Simulation summary

Within HISS, tetragonal BaMgO2 (space group P4/nmm, tetragonal) is found to have a theoretical electronic band gap of 4.8 eV.
tetragonal AgCu2Al2 (space group P4/mbm, tetragonal) was studied in DFT (r2SCAN), where its theoretical electronic band gap equals 0.0 eV.
cubic Hf2Rh6C(111) (space group Fm-3m, cubic) (4.6 Å film) was studied in hybrid DFT (HSE06), where its theoretical electronic band gap equals 0.0 eV.
In2AlPSb2 (space group I-4m2) was studied in DFT (PBEsol), where its theoretical electronic band gap equals 0.2 eV.
Rb2CuAgHfTe4 (space group C222) was studied in AM05, where its theoretical electronic band gap equals 1.4 eV.
rhombohedral AgTlO2 (space group R-3m, rhombohedral) was studied in MS-PBEl, where its theoretical electronic band gap equals 0.0 eV.
The (110) surface of Ca2AgIn (space group Pmma) (9.1 Å film) was studied in MS1, where its theoretical electronic band gap equals 0.0 eV.
Within hybrid DFT (HSE06), a film with its surfaces parallel to the (100) planes of HfNbAg (about 8 Å thick, with Cu for the outermost Ag) is found to have a theoretical electronic band gap of 0.0 eV.
The (100) surface of Mg3Rh2Zn4 (space group C2/m) (16.6 Å film) was studied in HSE12s, where its theoretical electronic band gap equals 0.0 eV.
orthorhombic Cu2SiS3 (space group Cmc21, orthorhombic) was studied in hybrid DFT (HSE06), where its theoretical electronic band gap equals 2.5 eV. As measured, Cu2SiS3 (Cc) has a band gap of 2.56 eV (powder).
Within LDA (VWN), orthorhombic ScAu3(001) (space group Pmmn, orthorhombic) (14.9 Å film) is found to have a theoretical electronic band gap of 0.0 eV.
Within hybrid DFT (HSE06), a (10-11) film of PtAg (about 9 Å thick ({20-21} on the underlying hexagonal axes)) is found to have a theoretical electronic band gap of 0.0 eV.
The (010) facet of orthorhombic YbBr2 (ytterbium(II) bromide) (space group Pnnm, orthorhombic) (16.9 Å film) was studied in DFT (PBEsol) (remark: doubtful: two programs disagree under PBEsol; 4f levels left out), where its theoretical electronic band gap equals 4.4 eV.
tetragonal WCo2Al(110) (space group P4/mmm, tetragonal) (7.6 Å film) was studied in SOGGA, where its theoretical electronic band gap equals 0.0 eV.
rhombohedral SrPtAl2(11-20) (space group R-3m, rhombohedral) (4.3 Å film) was studied in hybrid DFT (HSE06), where its theoretical electronic band gap equals 0.0 eV.
Within DFT (r2SCAN), orthorhombic TaNiPdAu (space group F222, orthorhombic) is found to have a theoretical electronic band gap of 0.0 eV.
trigonal HfZrSbAs(11-20) (space group P-3m1, trigonal) (3.9 Å film) was studied in hybrid DFT (HSE06), where its theoretical electronic band gap equals 0.0 eV.
The (110) facet of tetragonal LaSb (lanthanum antimonide) (space group P4/mmm, tetragonal) (11.7 Å film) was studied in DFT (PBEsol), where its theoretical electronic band gap equals 0.0 eV. Experiment gives bulk LaSb (NaCl type, Fm-3m) a band gap of 0 eV (a metal, no gap).
Within DFT (LDA), Cu2SnS3 (space group Imm2) is found to have a theoretical electronic band gap of 0.0 eV.
A film with its surfaces parallel to the (001) planes of ZrAgAl (about 11 Å thick (on the ordered crystal's own axes), with Hg for the outermost Ag) was studied in GAM, where its theoretical electronic band gap equals 0.0 eV.
cubic TaRhCuGa (space group F-43m, cubic) was studied in r²SCAN+SOC (remark: doubtful: the gap is so narrow that the bands may be crossed or inverted), where its theoretical electronic band gap equals 0.0 eV.
perovskite calcium titanate(001) (space group Pnma, orthorhombic) (8.0 Å film) was studied in DFT (LDA), where its theoretical electronic band gap equals 2.1 eV. Experimentally, bulk CaTiO3 (orthorhombic perovskite, Pnma) has a band gap of 3.5 eV.
rhombohedral MgCdS2 (space group R3m, rhombohedral) was studied in hybrid DFT (HSE06), where its theoretical electronic band gap equals 2.8 eV.
tetragonal Sc4SiGeO10 (space group I-4m2, tetragonal) was studied in DFT (PBEsol), where its theoretical electronic band gap equals 2.7 eV.